DFT results

## Li2MgSnSe4 (Pmn21)
HSE06 hybrid DFT results
calculated smallest direct band-gap energy E$_{g}$,dir: 2.64 eV
calculated band gap including spin-orbit coupling: 2.53 eV
observed: band gap 2.62 eV (orthorhombic diamond-like, powder, 300 K, UV-vis-NIR diffuse reflectance)

## Ca4Sn3Te7 (R-3m)
r²SCAN+rVV10 results
formation energy from the elements: -1.20 eV per atom

## CsLaO$_{2}$ (R$\bar{3}$m, No. 166)
r2SCAN meta-GGA results
formation energy from the elements: -2.80 eV per atom

## HoAl$_{3}$ (20$\bar{2}$1) surface (P6$_{3}$/mmc, No. 194)
r2SCAN meta-GGA results
surface formation energy: 1.33 J m-2

## NaGaSnP$_{2}$ (R3m, No. 160)
r²SCAN+rVV10 results
volume: 23.3 Å³/atom

## InHf$_{2}$SbS$_{6}$ (0001) surface (P$\bar{3}$1m, No. 162)
r2SCAN meta-GGA results
remark: may be polar
surface formation energy: 0.16 J m-2

## BaLa$_{3}$Cu$_{20}$Au$_{4}$ (Pm, No. 6)
DFT (PBEsol) results
bulk elastic modulus: 115 GPa

## Sc$_{4}$Se$_{3}$SCl$_{4}$ (Pm, No. 6)
DD-RSH-CAM with spin-orbit coupling results
calculated E$_{g}$^dir − E$_{g}$ (DD-RSH-CAM): 0.02 eV